GGA-PBEsol run on RuRhAl2 (P4/mmm), 1 + 1 superlattice finished: phonon-limited basal-plane resistivity at 300 K = 6.928 μΩ-cm, phonon-limited resistivity along the c axis at 300 K = 5.595 μΩ-cm, total EPC strength λ = 0.212, 300 K electron mean free path = 19.08 nm
GGA-PBEsol run on niobium indium carbide (P63/mmc), on the lattice of Nb2AlC finished: phonon-limited basal-plane resistivity at 300 K = 13.83 μΩ-cm, phonon-limited resistivity along the c axis at 300 K = 29.14 μΩ-cm, total EPC strength λ = 0.300, 300 K electron mean free path = 8.800 nm
r²SCAN run on WMoCSi (P3m1) finished: phonon-limited basal-plane resistivity at 300 K = 31.76 μΩ-cm, phonon-limited resistivity along the c axis at 300 K = 15.00 μΩ-cm, total EPC strength λ = 0.340, 300 K electron mean free path = 7.364 nm
GGA-PBEsol run on HfZrC2 (I41/amd) finished: phonon-limited basal-plane resistivity at 300 K = 15.40 μΩ-cm, phonon-limited resistivity along the c axis at 300 K = 15.14 μΩ-cm, total EPC strength λ = 0.172, 300 K electron mean free path = 23.21 nm
GGA-PBEsol run on Ti2CGe MAX phase (P63/mmc), at 3 GPa finished: phonon-limited basal-plane resistivity at 300 K = 14.01 μΩ-cm, phonon-limited resistivity along the c axis at 300 K = 16.68 μΩ-cm, total EPC strength λ = 0.291, 300 K electron mean free path = 9.455 nm [measured: Ti2CGe (211 MAX phase, P63/mmc) at ambient pressure: resistivity = 30 μΩ cm (300 K)]
r²SCAN run on fluorite-type LaH2 (Fm-3m), -1% biaxial strain in the (001) plane finished: phonon-limited basal-plane resistivity at 300 K = 20.77 μΩ-cm, phonon-limited resistivity along the c axis at 300 K = 22.11 μΩ-cm, total EPC strength λ = 0.258, 300 K electron mean free path = 8.237 nm [measured: unstrained LaH2 (Fm-3m): resistivity = 30 μΩ cm (295 K)]
GGA-PBEsol run on vanadium diboride (P6/mmm), on the lattice of TaB2 finished: phonon-limited basal-plane resistivity at 300 K = 27.00 μΩ-cm, phonon-limited resistivity along the c axis at 300 K = 20.75 μΩ-cm, total EPC strength λ = 0.602, 300 K electron mean free path = 3.295 nm [measured: unstrained VB2 (AlB2 type, P6/mmm): resistivity = 16 μΩ cm (293 K); unstrained VB2 (P6/mmm): resistivity = 13 μΩ cm]
GGA-PBEsol run on Ti3W3Al2 (R32) (remark: doubtful) finished: phonon-limited basal-plane resistivity at 300 K = 160.3 μΩ-cm, phonon-limited resistivity along the c axis at 300 K = 171.9 μΩ-cm, total EPC strength λ = 1.169, 300 K electron mean free path = 1.026 nm
GGA-PBEsol run on L12 TiPd3 (Pm-3m), -0.8% uniaxial strain along [001] finished: phonon-limited basal-plane resistivity at 300 K = 11.40 μΩ-cm, phonon-limited resistivity along the c axis at 300 K = 12.04 μΩ-cm, total EPC strength λ = 0.067, 300 K electron mean free path = 43.99 nm
r²SCAN run on Ta2Si (I4/mcm) finished: phonon-limited basal-plane resistivity at 300 K = 42.12 μΩ-cm, phonon-limited resistivity along the c axis at 300 K = 26.49 μΩ-cm, total EPC strength λ = 0.392, 300 K electron mean free path = 5.273 nm [measured: resistivity = 124 μΩ cm (293 K), resistivity = 124 μΩ cm (C16)]
GGA-PBEsol run on rock-salt zirconium carbide, +1.5% biaxial strain in the (001) plane finished: phonon-limited basal-plane resistivity at 300 K = 18.73 μΩ-cm, phonon-limited resistivity along the c axis at 300 K = 17.07 μΩ-cm, total EPC strength λ = 0.188, 300 K electron mean free path = 19.61 nm [measured: unstrained ZrC (Fm-3m): resistivity = 70 μΩ cm (298 K); unstrained ZrC (cubic (A1), Fm-3m): resistivity = 42 μΩ cm]
GGA-PBEsol run on L10 PdAu (P4/mmm) finished: phonon-limited basal-plane resistivity at 300 K = 2.542 μΩ-cm, phonon-limited resistivity along the c axis at 300 K = 2.877 μΩ-cm, total EPC strength λ = 0.120, 300 K electron mean free path = 40.20 nm [measured: PdAu (alloy, Fm-3m): resistivity = 23.53 μΩ cm (293 K, recommended value from a critical evaluation of measurements)]